YS (Fm-3m), on the lattice of LaS | PBEsol | density of states within about 0.2 eV of the Fermi energy 0.562 states/eV per atom | average electron speed at the Fermi level 7.302 10⁵ m/s | shear modulus (VRH average) 25.00 GPa | E_VRH 62.27 GPa | elastic stiffness c11 96.54 GPa | elastic stiffness c12 12.87 GPa; vs lab value: YS (Fm-3m): shear modulus 48.9 GPa (from the elastic constants, on a single crystal); unstrained YS (Fm-3m): Young's modulus 125.5 GPa (single crystal, isotropic average of ultrasonic single-crystal elastic constants), C11 250 GPa, C12 20 GPa
Ta7In (Cmmm), at 6 GPa | r2SCAN | unit-cell edge length a 6.557 angstrom | lattice constant b 12.98 angstrom | lattice parameter c 3.367 angstrom | density ρ 16.01 g/cm³ | avg. NN distance rNN 2.829 angstrom | minimum distance from In to its nearest neighbors 2.957 angstrom
tetragonal SrTiO3 (I4/mcm), -0.75% biaxial strain in the (110) plane | rigid-ion Morse (force field) (remark: doubtful) | cell volume per atom 12.0 Å³/atom; vs lab value: unstrained SrTiO3 (I4/mcm): volume 11.84 Å³/atom (diffraction)
C3H9Br2IS (C2/c) | DD-RSH-CAM | computed lowest direct band-gap energy E_dir 5.353 eV
orthorhombic Au2In3Bi2 (Fmm2) | PBEsol | unit-cell edge length a 4.615 angstrom | lattice constant b 4.926 angstrom | lattice parameter c 29.49 angstrom | density ρ 11.46 g/cm³ | avg. NN distance rNN 2.976 angstrom
monoclinic C10H8As3O6V (C2) | HSE06+D3 (remark: doubtful: it relaxed to a cell whose proportions differ from the given one's by over 8%) | computed lowest direct band-gap energy E_dir 2.967 eV
NbTi4Mo5 (P4/mmm) | PBEsol | density of states within about 0.2 eV of the Fermi energy 1.404 states/eV per atom
tetragonal Sc4CoRu3C8 (I-42m), 3 GPa | HSE06 | computed band gap Eg 0.00 eV
rhombohedral ScInN2 (R-3m) | PBEsol | static dielectric constant 42.7
TiPt2Se5Te (P3m1) | r2SCAN+rVV10 | K0 38 GPa
InGa3As3Sb (P3m1), on the lattice of InGa3P3Sb | PET-MAD-S 1.6 (machine-learned potential) | elastic stiffness c44 26.16 GPa | Poisson's ratio (Voigt–Reuss–Hill average) 0.325 | aggregate compressional wave velocity VP 4.663 km/s | transverse sound velocity vt of the polycrystalline aggregate 2.373 km/s | Debye characteristic temperature from elastic data 275.8 K
hexagonal HfPd2Al (P63/mmc) | PBEsol+DMFT | largest long-lived d-shell local moment in the paramagnetic state 0.019 Bohr magnetons | largest unscreened (instantaneous) d-shell local moment 0.782 Bohr magnetons | QP mass enhancement 1.006